Within PBEsol, Co2Si [Fm-3m, no. 225] is found to have a density of states within about 0.2 eV of the Fermi level of 1.415 states/eV per atom, a mean Fermi velocity of 3.009 10⁵ m/s, a spin polarisation near the Fermi level of -37.42 % and a largest spin moment on one atom of 0.261 μB.

Zn2GeSiSbP3 [P1, no. 1] (in the Zn2SnSiSbP3 lattice) was studied in r2SCAN (remark: doubtful), where its mean electronic relative permittivity equals 12.18 and its long-wavelength refractive index (mean over directions) equals 3.490.

Nb2Se [P4/nmm, no. 129] was studied in rVV10, where its formation energy equals -0.48 eV/atom.

Within r2SCAN+rVV10, Hf4O [Pm-3m] is found to have a formation energy of -1.15 eV/atom.

Within HSEsol, KIF2 [P6_3/mmc, no. 194] ((10-10) plane strained biaxially by -1.5%) is found to have a volume of 24.9 Å³/atom.

Rh2AuTi3 [P4/mmm, no. 123] was studied in r2SCAN, where its density equals 9.738 g/cm³, its mean distance to the nearest neighbour equals 2.706 Å, its lattice constant a equals 2.954 Å, its lattice constant c equals 10.68 Å and its mean distance from the Au site to its 12 nearest neighbours equals 2.895 Å.

Within PBEsol, Sn3Si5GeC3 [Cm, no. 8] ((001) plane strained biaxially by +3%) is found to have an energy relative to the unstrained cell of 22.75 meV/atom and a mean in-plane stress, positive in tension of 6.348 GPa.

Pd8Pt2NbTa [C2/m, no. 12] (uniaxially strained by +4.5% along [100]) was studied in CHGNet 0.3.0 (machine-learned potential), where its volume equals 15.7 Å³/atom.

Within PBEsol, ZnSc2Sb [Amm2, no. 38] is found to have a formation energy of -0.65 eV/atom.

Within HSE06, ordered Cd0.25Mg0.75S [R3m, no. 160] (external pressure of 0.5 GPa) is found to have a computed band gap of 3.34 eV.

Experiment gives unstrained BeO (bromellite, P63mc) a highest zone-centre phonon of 1097 cm⁻¹ (Raman). wurtzite BeO ((10-10) plane strained biaxially by +2%) was studied in PBEsol (remark: without LO-TO splitting), where its highest zone-center phonon frequency equals 852 cm-1.

Tl2BaSn2Te4 [C2/m] (+3% uniaxial strain along [010]) was studied in LDA, where its computed smallest direct gap equals 0.758 eV.

Al3Rh2Mn [P4/mmm, no. 123] was studied in PBEsol, where its formation energy equals -0.80 eV/atom.

Au4Hf [I4/m, no. 87] was studied in r2SCAN, where its lattice constant a equals 6.654 Å, its lattice constant c equals 4.025 Å, its density equals 18.01 g/cm³, its mean distance to the nearest neighbour equals 2.855 Å, its shortest distance from Hf to its first shell of neighbours equals 2.897 Å and its longest distance from Hf to its first shell of neighbours equals 2.957 Å.

In the lab, Cu4Ti3 (I4/mmm) shows an ordered moment of 0.17 μB (single crystal, for Ti, 5 K, single-crystal neutron diffraction). Cu4Ti3 [I4/mmm, no. 139] was studied in HSE06, where its density of states within about 0.2 eV of the Fermi level equals 0.305 states/eV per atom, its spin polarisation near the Fermi level equals -3.99 % and its largest spin moment on one atom equals 0.569 μB.

Zn3SbI3 [Pm, no. 6] was studied in PBEsol (remark: doubtful), where its static dielectric constant equals 9.7.

Within r2SCAN, InAg2Ca [P4/mmm, no. 123] is found to have a resistivity times mean free path, ρλ (along c) of 8.287 10⁻¹⁶ Ω m².

Within PET-MAD-S 1.6 (machine-learned potential), IrRu7 [Fm-3m] is found to have a lowest optical phonon at the zone centre (negative if imaginary) of 68.59 cm⁻¹.

AuBiO2 [P21/m] was studied in M06-2X, where its computed band gap equals 4.44 eV.

MgCd4Se5 [R3m] (-2.4% biaxial strain in the (0001) plane) was studied in r2SCAN (remark: without LO-TO splitting), where its highest zone-center phonon frequency equals 311 cm-1.

SnTiSc2O7 [Cm, no. 8] was studied in r2SCAN, where its mean distance from the Ti site to its 4 nearest neighbours equals 1.839 Å.

CsCl-type AlPd ((001) plane strained biaxially by +1.2%) was studied in EAM (force field), where its volume equals 15.6 Å³/atom.

Experimentally, Ni3Al (Pm-3m) has a saturation moment per atom of 0.0563 μB (magnetization measurement). Within MS0, γ′-Ni3Al [Pm-3m] is found to have a net magnetic moment of 0.25 μB/atom.

In6As5Sb [P-4m2, no. 115] was studied in r2SCAN (remark: without LO-TO splitting), where its highest zone-center phonon frequency equals 223 cm-1.

Within PBEsol, InAs [P63/mmc] is found to have a density of states within about 0.4 eV of the Fermi level of 0.428 states/eV per atom and a highest zone-centre vibration of the computed cell of 170.3 cm⁻¹.

Within HISS, CuSnBi [F-43m] (at 3 GPa) is found to have a lowest optical phonon at the zone centre (negative if imaginary) of 67.53 cm⁻¹.

Within r2SCAN, Li3F2Cl [P-3m1, no. 164] (remark: doubtful) is found to have a hole mass (harmonic mean over directions) of 0.829 m_e.

WPbBaO6 [P312, no. 149] was studied in MS1, where its mean electron effective mass equals 0.47 m_e.

Within PBEsol, Ba2Sr4ZrO8 [I4/mmm] is found to have a bulk modulus of 88 GPa.

Within HSE06, GeSn5C2 [P3m1] (remark: without LO-TO splitting) is found to have a highest zone-center phonon frequency of 629 cm-1.

Within vdW-DF2, CeMg2Si2-type Pd2BaAs2 is found to have a density of states within about 0.2 eV of the Fermi level of 0.400 states/eV per atom.

Within PET-OMAD-S (machine-learned potential), SrCaLa4C2Sn2 [I4/mmm] is found to have an elastic Debye temperature of 268.6 K.